With DFT (r2SCAN), we obtain for In2Au2Mg5 (space group Cmce, no. 64) a resistivity times mean free path along worst axis of 16.6 ×10⁻¹⁶ Ω m². With DFT (r2SCAN), we obtain for Ca2Pt5Ga4 (space group Fmmm) an interband ε2 (3 eV) of 7.4 and an interband ε2 (5 eV) of 6.7. Calculations on Zn3Pd2Ni2 (space group R-3m, no. 166) with DFT (r2SCAN) yield a mean Bader basin volume (Ni) of 12.2 Å³, a mean Bader basin volume (Pd) of 16.1 Å³ and a mean Bader basin volume (Zn) of 11.0 Å³. Calculations on Pt2Sr3Sb4 (space group C2/m, no. 12) with r²SCAN+rVV10 yield a nearest neighbours (Pt–Sb) of 2.64 Å and a nearest neighbours (Sr–Sb) of 3.39 Å. With r²SCAN+rVV10, we obtain for La4SiSeS2 (space group P2/m, no. 10) a mean Bader basin volume (La) of 23.1 Å³, a mean Bader basin volume (Si) of 34.6 Å³, a mean Bader basin volume (Se) of 32.5 Å³ and a mean Bader basin volume (S) of 29.4 Å³. Calculations on Ag2ErTbS4 (space group Cmm2, no. 35) with DFT (r2SCAN) yield a hole mass (along c) of 0.71 m_e, a hole mass (along b) of 0.71 m_e and a hole mass (along a) of 0.72 m_e. With r²SCAN+U, we obtain for NpBaTlCl6 (space group P-31c, no. 163) a sizes of spin moments (with spin-orbit coupling, Np) of 3.57 μB and a net spin moment (with spin-orbit coupling) of 3.88 μB per formula unit. Calculations on Ba2TeBr2F (space group Ibam, no. 72) with r²SCAN+rVV10 yield a mean Bader charge (Ba) of 1.56 e, a mean Bader charge (Te) of -0.69 e, a mean Bader charge (Br) of -0.78 e and a mean Bader charge (F) of -0.86 e. With DFT (r2SCAN), we obtain for Pt5CuAg2 (space group I4/mmm) a mean Bader charge (Pt) of -0.19 e, a mean Bader charge (Cu) of 0.51 e and a mean Bader charge (Ag) of 0.23 e. With DFT (r2SCAN), we obtain for NbMnGaC (space group P-3m1) a bulk modulus of 164 GPa. With DFT (r2SCAN), we obtain for W2Cr3Fe (space group R-3m) a site moments (W) of 0.08 μB, a site moments (Cr) of 0.21 μB and a site moments (Fe) of 2.40 μB. Calculations on Bi2Se3 (space group P21/m, no. 11) with hybrid DFT (HSE06) yield a calculated least direct gap of 1.21 eV, a calculated band gap with spin-orbit coupling of 0.61 eV and a calculated least direct gap with spin-orbit coupling of 0.63 eV. Experimentally, Bi2Se3 (quintuple-layer structure, R-3m) has a band gap of 0.3 eV (ARPES). Experimentally, Bi2Se3 (tetradymite, R-3m) has a band gap of 0.27 eV (298 K). With DFT (r2SCAN), we obtain for In2Pt2Ba (space group I4/mmm, no. 139) a states at the Fermi level of 0.38 per eV per atom. Calculations on C10H15ClN4O2S (space group P-1, no. 2) with r²SCAN+rVV10 yield an elastic constant (C11) of 16.6 GPa, an elastic constant (C12) of 7.8 GPa, an elastic constant (C13) of 11.4 GPa, an elastic constant (C22) of 29.5 GPa, an elastic constant (C23) of 9.6 GPa and an elastic constant (C33) of 28.7 GPa. With r²SCAN+U, we obtain for MnK4F6 (space group R-3c, no. 167) a calculated least direct gap of 3.93 eV. With r²SCAN+rVV10, we obtain for ZnTl2RbCl5 (space group I4/mcm, no. 140) a band centre from the valence band top (filled shells, Zn 3d) of -5.88 eV, an electrons per atom (filled shells, Cl 3p) of 5.6 and a band centre from the valence band top (filled shells, Cl 3p) of -2.06 eV.